Calculated properties

Compound  Space group  Functional  Remark  Theoretical bandgap [eV]  experimental value
NaLa4AgO8  Pmna  HSE  -  2.68  -
triclinic Pd<sub>2</sub>Sc<sub>23</sub>Ga<sub>7</sub>O<sub>48</sub>  P1  HSE  -  2.00  -
trigonal TbYF<sub>6</sub>  P321  HSE  4f levels left out  10.12  -
monoclinic BiTi<sub>2</sub>O<sub>4</sub>  C2/c  r²SCAN  -  0.00  -
tetragonal BaCo<sub>2</sub>P<sub>4</sub>  I4/mmm  r²SCAN  -  0.00  -
tetragonal TaW<sub>8</sub>  I4/mmm  revTPSS  -  0.00  -
Ag2Si2O5  Ccc2  HSE  -  2.79  -
triclinic SnGe<sub>5</sub>  P-1  HSE  -  0.46  -
Ca2Dy15I16Cl31  P1  HSE  4f levels left out  1.15  -
triclinic Cs<sub>8</sub>Zn<sub>8</sub>Mo<sub>12</sub>O<sub>47</sub>(O<sub>2</sub>)  P1  r²SCAN  -  3.58  -
Sr2AuO3  C2/m  r2SCAN+rVV10  -  1.33  -
Nd15Bi2O4(AsO4)15  P1  HSE  4f levels left out  3.90  -
triclinic AgRe<sub>8</sub>Te<sub>8</sub>Se<sub>8</sub>Cl<sub>31</sub>  P1  HSE06+D3  -  2.19  -
monoclinic Ca<sub>2</sub>PbY<sub>2</sub>O<sub>4</sub>(BO<sub>3</sub>)<sub>2</sub>  P2<sub>1</sub>/c  HSE  -  3.83  -
trigonal La<sub>2</sub>Bi<sub>4</sub>Al<sub>3</sub>Ir<sub>3</sub>O<sub>18</sub>  P-3  HSE  -  2.88  -
Li3Cu3Zn2Al6SeS13  P1  DD-r2SCANH with spin-orbit coupling  -  3.64  -
tetragonal Nb<sub>4</sub>SiSb<sub>4</sub>  I4/m  DFT-LDA  -  0.00  -
rhombohedral Zr<sub>2</sub>Cu<sub>2</sub>As<sub>3</sub>  R-3m  r²SCAN  -  0.00  -
Sr2NBr  R-3m  HSE  -  2.89  -
orthorhombic Be<sub>2</sub>SiS<sub>2</sub>Br<sub>4</sub>  Ibam  HSE  -  4.37  -
monoclinic Hg<sub>2</sub>GeTe<sub>2</sub>Se<sub>2</sub>  C2  HSE  -  0.73  -
orthorhombic Sc<sub>4</sub>Cr<sub>5</sub>WO<sub>24</sub>  Cmm2  r²SCAN  -  2.13  -
Na4GeTe4  P-421c  HSE  -  1.28  -
Sr3Pr4O9  C2/m  HSE  4f levels left out  4.09  -
rhombohedral GaAl<sub>6</sub>Sb<sub>7</sub>  R3  HSE  -  1.70  -
monoclinic Na<sub>6</sub>LiAl<sub>3</sub>Ge<sub>2</sub>O<sub>12</sub>  Pc  HSE  -  5.00  -
triclinic CsAuSn<sub>15</sub>Te<sub>15</sub>  P1  r2SCAN+rVV10  -  0.09  -
MoSeS  P-3m1  DD-r2SCANH with spin-orbit coupling  -  1.21  MoSeS (P3m1): band gap 1.96 eV (film, 1 layer, 13 K, scanning tunnelling spectroscopy)
CdGa2SnN4  I-4  G0W0 with spin-orbit coupling  -  1.41  -
hexagonal In<sub>2</sub>BP<sub>3</sub>O<sub>12</sub>  P6<sub>3</sub>/m  evGW0  -  7.85  -
ScRhO3  R-3  r²SCAN  -  1.88  -
hexagonal Zr<sub>2</sub>SbN<sub>2</sub>  P6<sub>3</sub>/mmc  r²SCAN  -  0.00  -